Calculated properties

Na6Si3OS8 (space group P21/c) / r²SCAN+D4 / lattice constant a: 6.755 Å / lattice constant b: 14.256 Å / lattice constant c: 17.381 Å / cell angle β: 112.40 degrees
Co2B (space group I4/mcm) / revPBE+D3 / formation energy: -0.31 eV per atom
spessartine (Mn3Al2Si3O12) / DFT (r2SCAN) / cohesive energy: 6.03 eV per atom
RhSi (space group P21/c) / AM05 / formation energy: -0.93 eV per atom; vs experiment: RhSi (P213): formation enthalpy = -122.17 kJ/mol, or -0.63312 eV/atom
Cs2Hg3S4 (space group #72), structure from r2SCAN with the rVV10 vdW correction / G₀W₀@r²SCAN / calculated least direct gap: 3.34 eV; vs experiment: band gap = 2.81 eV (direct)
Heusler Mn2VGa (space group #225) / rVV10 / volume: 12.4 Å³ per atom; vs experiment: volume = 14.15 Å³/atom (diffraction)
pyrite FeS2 (space group Pa-3), on the r2SCAN structure / DFT (PBEsol) (remark: on the structure from r²SCAN) / electronic permittivity: 21.0; vs experiment: electronic permittivity = 21.32 (infrared reflectivity oscillator fit)
2-MnP4 / revPBE / magnetic moment: 0.00 μB per atom
L12 FePd3 (space group Pm-3m) / AM05 / volume: 14.0 Å³ per atom
Cs2W3O9(TeO3) (space group #173) / DFT (LDA) / bulk modulus: 69 GPa
CeRh3 (space group #221) / PBE0 / lattice constant a: 4.008 Å; vs experiment: a = 4.012 Å (Cu3Au type)
KAg2SbS4 (space group #121) / DFT (r2SCAN) / volume: 25.4 Å³ per atom; vs experiment: volume = 25.01 Å³/atom (diffraction)
kesterite-type Cu2ZnGeS4, with r2SCAN cell and atomic positions / an optimally tuned hybrid with spin-orbit coupling / calculated least direct gap: 2.00 eV; vs experiment: band gap = 2.11 eV (10 K, optical transmission)
Ga2Sn2S5 (space group Pna21) / OFR2 / calculated band gap: 1.65 eV; vs experiment: Ga2Sn2S5 (orthorhombic): band gap = 2.02 eV
Dy-211 (BaDy2CuO5) / PBE+D3 / formation energy: -2.78 eV per atom
CsCl-type HoRh / vdW-DF-cx / formation energy: -0.90 eV per atom; vs experiment: formation enthalpy = -174 kJ/mol (298 K, high temperature calorimetry)